Computed values

compound	space group	case	theory	remark	result	measured
VMoS2Se2	P-6m2	Mo_V (q = 0) center, 24 atoms/cell	PBE+D3(BJ)	-	average outward displacement of the defect's nearest neighbors 0.037 Å; largest atomic shift in the host crystal 0.039 Å	-
Si3As4	P-43m	S substituting for As, 1 in 16	PW91	doubtful: it includes the strain energy of another functional's geometry	substitutional energy 0.18 eV	-
Bi2Ag2TeSCl4	Amm2	-	PBEsol	-	hole eff. mass (directional harmonic avg.) 0.965 m₀	-
GeSi7	R3m	In_Si center (site 1 of 7), 1 in every 28 substituted	PBEsol0	-	calculated largest gap near EF 0.328 eV; calculated highest occupied to lowest unoccupied eigenvalue gap 0.000 eV	-
Pb2STe	R-3m	-	PBE	-	formation energy per atom -0.46 eV per atom	-
InSc5N6	P-3m1	-	MACE-MPA-0 (machine-learned potential)	-	G_VRH 132.6 GPa; modulus of elasticity (Hill average) 320.8 GPa; elastic stiffness coefficient c11 395.3 GPa; elastic stiffness coefficient c12 100.4 GPa; elastic stiffness coefficient c13 80.78 GPa; elastic stiffness coefficient c33 350.4 GPa	-
PtAl2	I4/mcm	-	PBE	-	mean atomic volume 16.4 Å³/atom	PtAl2 (Fm-3m): volume = 17.20 Å³/atom (diffraction)
(10-10)-oriented Mo3CP2 surface	R32	slab thickness = 4.7 Å	PBEsol	-	surface energy 2.42 J/m²	-
Zn5S2Se2Te	R3m	-	Stillinger-Weber (force field)	without LO-TO splitting	top zone-centre optical mode 446 cm⁻¹	-
AlIn2PAs2	Cm	-	PBE+D3(BJ)	doubtful: the result may owe much to the strain of another method's geometry	calculated band-gap energy 0.88 eV	-
Al4GaN5	Imm2	-	PBE	doubtful: it includes the strain energy of another functional's geometry	formation energy per atom -1.13 eV per atom	-
Ni2GeSi	Pmn21	-	optB88-vdW	doubtful: it includes the strain energy of another functional's geometry	formation energy per atom -0.30 eV per atom	-